According to r²SCAN, Ca₄Pd₃Sb₈ in P-4m2, No. 115 has a unit cell dimension a of 4.463 Å and a lattice parameter c of 19.66 Å.
At the r²SCAN level, Cd₂Zn₂S₃Se in Amm2, No. 38 shows a unit cell dimension a of 3.990 Å, a unit-cell parameter b of 8.037 Å and a lattice parameter c of 11.53 Å.
According to r²SCAN, Cl_O in Ba₂LaRuO₆ in R-3, No. 148 (1 in every 18 substituted) (remark: not the ground state) has a unit cell dimension a of 6.147 Å, a lattice parameter c of 14.96 Å, a ⟨d_NN⟩ at the dopant site of 2.420 Å and a volume change per atom of 3.345 %.
At the r2SCAN+D3(BJ) level, Ga substituting for Si in SiTe in Cmc21 (1 in 24) shows a unit cell dimension a of 3.849 Å, a unit-cell parameter b of 14.85 Å, a lattice parameter c of 4.052 Å, an average nearest-neighbor distance at the 4-coordinate dopant site of 2.512 Å and a volume change per atom of 1.114 %.
At the r²SCAN level, Si_Al (site 2 of 3) in InGaAl₃N₅ in Cm, No. 8 (1 in every 9 substituted) shows a unit cell dimension a of 10.55 Å, a unit-cell parameter b of 3.176 Å, a lattice parameter c of 7.864 Å, an average nearest-neighbor distance at the 4-coordinate dopant site of 1.787 Å and a volume change per atom of -0.103 %.
According to r²SCAN, Ca_Sc in LiSc₂RuO₆ in P2₁/c, No. 14 (1 in every 8 substituted) (remark: not the ground state) has a unit cell dimension a of 5.064 Å, a unit-cell parameter b of 5.362 Å, a lattice parameter c of 9.033 Å, an average nearest-neighbor distance at the 6-coordinate dopant site of 2.329 Å and a volume change per atom of 0.866 %.
According to GGA-PBEsol, Pb_Co in full-Heusler Co₂FeAl (1 in every 16 substituted) has a unit cell dimension a of 5.710 Å, an average nearest-neighbor distance at the 8-coordinate dopant site of 2.627 Å and a volume change per atom of 4.516 %.
At the r²SCAN level, Ti3CS in Cmcm shows a unit cell dimension a of 3.180 Å, a unit-cell parameter b of 10.31 Å and a lattice parameter c of 7.874 Å.
According to r²SCAN, a vanadium substitutional on Ti in Mg₂TiO₄ in Pbam, No. 55 (1 in every 4 substituted) has a unit cell dimension a of 5.090 Å, a unit-cell parameter b of 9.476 Å, a lattice parameter c of 2.940 Å, an average nearest-neighbor distance at the 6-coordinate dopant site of 1.947 Å and a volume change per atom of -0.609 %.
At the r²SCAN level, S_Se (site 1 of 3) in MgZr₄Se₈ in C2/m, No. 12 (1 in every 16 substituted) shows a unit cell dimension a of 12.99 Å, a unit-cell parameter b of 7.528 Å, a lattice parameter c of 9.097 Å, an average nearest-neighbor distance at the 4-coordinate dopant site of 2.621 Å and a volume change per atom of -0.845 %.
At the GGA-PBEsol level, a (100)-oriented slab of TaCo₂Ni (~9 Å thick) shows a unit cell dimension a of 3.592 Å, a unit-cell parameter b of 7.327 Å, a mean nearest-neighbour (NN) spacing of 2.473 Å and a height difference Δz between the highest and lowest atoms of 7.168 Å.
At the r²SCAN level, Hf₂Ti₂GeSi₇ in C2, No. 5 shows a unit cell dimension a of 8.739 Å, a unit-cell parameter b of 8.487 Å and a lattice parameter c of 4.937 Å.
At the GGA-PBEsol level, Co_Ni in Tb₂NiAs₂ in P6₃/mmc, No. 194 (1 in every 6 substituted) shows a unit cell dimension a of 4.059 Å, a lattice parameter c of 13.96 Å, an average nearest-neighbor distance at the 3-coordinate dopant site of 2.341 Å and a volume change per atom of -0.258 %.
According to GGA-PBEsol, Cd_Cu (site 2 of 5) in Co₃Ag₄Cu₅ in P3m1, No. 156 (doped with 5% cadmium) has a unit cell dimension a of 2.659 Å, a lattice parameter c of 25.90 Å, an average nearest-neighbor distance at the 12-coordinate dopant site of 2.693 Å and a volume change per atom of 1.177 %.
According to r²SCAN, K2TiNbO6 in P4mm has a unit cell dimension a of 3.960 Å and a lattice parameter c of 8.045 Å.
At the r2SCAN+D3(BJ) level, NbMo₃S₄Se₄ in P-6m2, No. 187 shows a unit cell dimension a of 3.272 Å and a lattice parameter c of 25.18 Å.
At the r²SCAN level, Pt₅In in C2/m, No. 12 shows a unit cell dimension a of 4.886 Å, a unit-cell parameter b of 8.537 Å and a lattice parameter c of 4.854 Å.
Experiment gives AgC4N3 (Ima2) a = 8.064, b = 9.777, c = 6.279 Å (single crystal, 100 K, single-crystal X-ray diffraction, on the paper's own axes). According to r2SCAN+D3(BJ), AgC₄N₃ in Ima2, No. 46 has a unit cell dimension a of 7.853 Å and a lattice parameter c of 6.375 Å.
According to r²SCAN, Sc₄AgZn in P4/mmm, No. 123 has a unit cell dimension a of 3.292 Å, a lattice parameter c of 11.84 Å, a mass per unit volume of 4.569 g cm⁻³, a mean nearest-neighbour (NN) spacing of 2.915 Å and a closest atom–atom distance of 2.873 Å.
According to r²SCAN, Pb_Nb in NbS in P-3m1, No. 164 (1 in every 18 substituted) has a unit cell dimension a of 3.348 Å, a lattice parameter c of 6.694 Å, an average nearest-neighbor distance at the 6-coordinate dopant site of 2.765 Å and a volume change per atom of 4.077 %.
At the r²SCAN level, Cs₂GeAs₂ in Ibam, No. 72 shows a unit cell dimension a of 7.678 Å, a unit-cell parameter b of 14.68 Å and a lattice parameter c of 6.643 Å.
At the HSE06+D3 level, ZrSn₂S₂Se₄ in C2/m, No. 12 shows a unit cell dimension a of 14.39 Å, a unit-cell parameter b of 3.742 Å, a lattice parameter c of 8.912 Å, a mass per unit volume of 5.102 g cm⁻³, a mean nearest-neighbour (NN) spacing of 2.628 Å and a conventional unit cell angle β of 106.1 °.
According to GGA-PBEsol, a (100)-oriented slab of RhPd₄Ni₄ (slab thickness of about 8 Å, surface indexed in the ordered cell) has a unit cell dimension a of 3.658 Å, a unit-cell parameter b of 7.932 Å, a mean nearest-neighbour (NN) spacing of 2.487 Å and a height difference Δz between the highest and lowest atoms of 6.660 Å.
Measurements on SrCu2O3 (Cmmm) find a = 3.931, b = 11.563, c = 3.493 Å (powder, diffraction, on the paper's own axes). According to r²SCAN, SrCu₂O₃ in Cmmm, No. 65 has a unit cell dimension a of 3.934 Å, a unit-cell parameter b of 11.46 Å and a lattice parameter c of 3.511 Å.
At the r²SCAN level, ordered Ga₀.₆₂₅Al₀.₃₇₅Sb in Cm, No. 8 shows a unit cell dimension a of 15.07 Å, a unit-cell parameter b of 8.701 Å, a lattice parameter c of 7.526 Å and a conventional unit cell angle β of 109.5 °.
According to r²SCAN, Zn_Si in Hf₂IrSi₂ in C2/m, No. 12 (1 in every 12 substituted) has a unit cell dimension a of 8.800 Å, a unit-cell parameter b of 8.867 Å, a lattice parameter c of 4.153 Å, an average nearest-neighbor distance at the 9-coordinate dopant site of 2.672 Å and a volume change per atom of 0.340 %.
At the r²SCAN level, Sb_Te in Zn₃S₂Te in P3m1, No. 156 (1 in every 4 substituted) shows a unit cell dimension a of 3.952 Å, a lattice parameter c of 9.885 Å, an average nearest-neighbor distance at the 4-coordinate dopant site of 2.549 Å and a volume change per atom of -0.633 %.
At the GGA-PBEsol level, Sc₃Hf₃MnBi₂ in P-62m, No. 189 shows a unit cell dimension a of 7.726 Å and a lattice parameter c of 3.793 Å.
At the r²SCAN level, Na_Ge in ZnGeO₃ ilmenite (1 in every 8 substituted) shows a unit cell dimension a of 5.016 Å, a lattice parameter c of 13.92 Å, an average nearest-neighbor distance at the 6-coordinate dopant site of 2.270 Å and a volume change per atom of 2.534 %.
At the r²SCAN level, TaWMo5 in I4mm shows a unit cell dimension a of 3.170 Å and a lattice parameter c of 22.25 Å.
In experiments on Li2SiO3 (Cmc21), a = 9.394, b = 5.404, c = 4.649 Å (298 K, diffraction, on the paper's own axes) and the density is 2.52 g/cm³ (298 K). According to r²SCAN, Li₂SiO₃ in Cmc2₁, No. 36 has a unit cell dimension a of 9.351 Å, a unit-cell parameter b of 5.353 Å, a lattice parameter c of 4.656 Å, a mass per unit volume of 2.564 g cm⁻³, a mean nearest-neighbour (NN) spacing of 1.718 Å and a closest atom–atom distance of 1.596 Å.
According to GGA-PBEsol, Ce_Gd in hexagonal Gd₂O₃ (1 in every 12 substituted) has a unit cell dimension a of 3.713 Å, a lattice parameter c of 5.846 Å, an average nearest-neighbor distance at the 7-coordinate dopant site of 2.420 Å and a volume change per atom of 0.779 %.